Computed values

At the OFR2 level, L12 AgCu<sub>3</sub> (No. 221) (remark: doubtful: the k-mesh, or the interpolation on it, may be too coarse) shows an electronic DOS in a window of about ±0.2 eV centered on the Fermi energy of 0.335 states/eV per atom and a mean carrier speed at the Fermi energy of 8.860 10⁵ m/s.

At the PET-OMat-S (machine-learned potential) level, ordered MgS<sub>0.25</sub>Se<sub>0.5</sub>Te<sub>0.25</sub> (No. 121) shows a lowest optical phonon frequency at Γ (imaginary shown as negative) of 70.16 1/cm.

At the rVV10 level, C<sub>20</sub>H<sub>16</sub>Br<sub>2</sub> (No. 2) shows a cell volume per atom of 10 Å^3/atom. In the lab, C20H16Br2 (P-1) shows a volume of 10.60 Å³/atom (133 K, diffraction).

At the vdW-DF3-opt2 level, La<sub>2</sub>Au<sub>6</sub>In (No. 225) (remark: doubtful: it includes the strain energy of another functional's geometry) shows a heat of formation of -0.6 eV atom⁻¹.

According to DFT (PBEsol), Mg<sub>2</sub>AuInS<sub>4</sub> (No. 121) has a cell volume per atom of 23 Å^3/atom.

According to r2SCAN+rVV10, Mn2Co2Pd2GaAl (P-4m2) has an electronic DOS in a window of about ±0.2 eV centered on the Fermi energy of 0.243 states/eV per atom, a spin polarization around the Fermi energy of 48.12 % and a maximum local spin moment of 3.734 Bohr magnetons.

According to DFT (LDA), kawazulite (Bi<sub>2</sub>Te<sub>2</sub>Se) (+1.5% [1-100] uniaxial strain) has a cell volume per atom of 31 Å^3/atom.

According to PET-OMat-S (machine-learned potential), NiAu<sub>6</sub> (No. 166) (remark: without LO-TO splitting) has a highest optical phonon frequency at Γ of 143 1/cm.

At the DFT (PBEsol) level, CoMn (No. 156) (biaxial ε<sub>∥</sub> = +2.4%, (10-10) plane) shows a magnetic moment of 0.7 μB/atom.

According to DFT (PBEsol), Zr<sub>3</sub>MoRu<sub>2</sub>Si<sub>3</sub> (No. 38) (-1% [001] uniaxial strain) (remark: doubtful: the average over energy may be far from the value at the Fermi level itself, and can even change the other way) has an electronic DOS in a window of about ±0.2 eV centered on the Fermi energy of 0.361 states/eV per atom.

According to DFT (PBEsol), ordered YTa<sub>0.75</sub>Nb<sub>0.25</sub>O<sub>4</sub> (No. 5) (at the lattice parameters of Sc<sub>4</sub>Ta<sub>3</sub>NbO<sub>16</sub>) has a hole effective mass (harmonic mean over directions) of 1.312 m_e.

According to hybrid DFT (HSE06), MgMnCoPt (P-43m) has a calculated energy band gap of 0.0 eV.

At the r2SCAN+D3(BJ) level, Ta<sub>2</sub>GeSeTe (No. 156) shows a heat of formation of -0.4 eV atom⁻¹.

At the hybrid DFT (HSE06) level, Fe<sub>5</sub>CoPd<sub>2</sub>Ni<sub>2</sub> (No. 123) (biaxial ε<sub>∥</sub> = +2%, (001) plane) (remark: doubtful: it relaxed to a cell whose proportions differ from the given one's by over 8%) shows a magnetic moment of 2.1 μB/atom.

According to DFT (PBEsol), gamma′-trinickel aluminide (No. 221) has a cell parameter a of 3.519 angstrom, a crystallographic density D<sub>x</sub> of 7.737 g/cm^3, an average nearest-neighbor distance of 2.488 angstrom, a minimum distance from Al to its nearest neighbors of 2.488 angstrom and a maximum distance from Al to its first-shell neighbors of 2.488 angstrom. Experimentally, Ni3Al (Pm-3m) has a = 3.56 Å and a density of 7.5 g/cm³.

According to TASK, PdSeBr (No. 12) (remark: doubtful) has a hole effective mass (harmonic mean over directions) of 1.065 m_e.

At the DFT (PBEsol) level, Sr<sub>3</sub>Cr<sub>2</sub>C<sub>8</sub> (No. 166) (remark: doubtful: the average over energy may be far from the value at the Fermi level itself, and can even change the other way) shows an electronic DOS in a window of about ±0.4 eV centered on the Fermi energy of 0.530 states/eV per atom.

At the hybrid DFT (HSE06) level, ScAl3N4 (P-43m) shows a calculated energy band gap of 4.5 eV.

At the DFT (r2SCAN) level, L21 NbCo<sub>2</sub>Al (under 4 GPa) shows a magnetic moment of 0.5 μB/atom. In experiments on NbCo2Al (L2_1, Fm-3m) at ambient pressure, the saturation moment per atom is 0.338 μB.

At the hybrid DFT (HSE06) level, Pd<sub>5</sub>Hg (No. 12) shows a cell volume per atom of 16 Å^3/atom.

According to r2SCAN+D3(BJ), PtV<sub>2</sub>S<sub>6</sub> (No. 12) (+1% [010] uniaxial strain) has a cell parameter a of 11.68 angstrom, a unit-cell parameter b of 3.098 angstrom, a cell length c of 9.604 angstrom, a crystallographic density D<sub>x</sub> of 5.166 g/cm^3, an average nearest-neighbor distance of 2.343 angstrom and a minimum distance from V to its nearest neighbors of 2.362 angstrom.

According to DFT (PBEsol), Na2AlNiO4 (P2/m) (remark: not the ground state) has a magnetic moment of 0.0 μB/atom.

At the SOGGA11 level, ordered Ca<sub>3</sub>Sn<sub>0.5</sub>Si<sub>0.5</sub>O (No. 123) shows a heat of formation of -1.4 eV atom⁻¹.

At the AM05 level, Mo3W5 (Im-3m) (on the lattice of Nb3W5) shows an electronic DOS in a window of about ±0.2 eV centered on the Fermi energy of 0.546 states/eV per atom.

According to DFT (LDA), TiPtAu<sub>7</sub> (No. 44) (remark: doubtful: it includes the strain energy of another functional's geometry) has a heat of formation of -0.1 eV atom⁻¹.

At the DFT (PBEsol) level, Y2ScIrAl3Sn2 (Amm2) shows a lowest optical phonon frequency at Γ (imaginary shown as negative) of 105.0 1/cm.

According to r2SCAN+D3(BJ), monoclinic aluminum niobate (+1.5% [010] uniaxial strain) (remark: doubtful) has a m<sub>e</sub>* of 1.32 m_e.

According to DFT (PBEsol), LiAl<sub>2</sub>NbO<sub>6</sub> (No. 146) (remark: doubtful) has a m<sub>e</sub>* of 2.39 m_e.

At the hybrid DFT (HSE06) level, Cs<sub>2</sub>AgRhCl<sub>6</sub> (No. 225) shows a m<sub>e</sub>* of 0.43 m_e.

According to DFT (r2SCAN), YbI2 (Pnnm) (remark: doubtful: two programs disagree under PBEsol; 4f levels left out) has a calculated energy band gap of 4.1 eV.

At the r2SCAN-L level, CrCo<sub>2</sub> (No. 63) (biaxial ε<sub>∥</sub> = -1%, (001) plane) shows an electronic DOS in a window of about ±0.2 eV centered on the Fermi energy of 1.135 states/eV per atom.

At the hybrid DFT (HSE06) level, BaSrCaLaTe<sub>4</sub> (No. 10) shows a cell volume per atom of 36 Å^3/atom.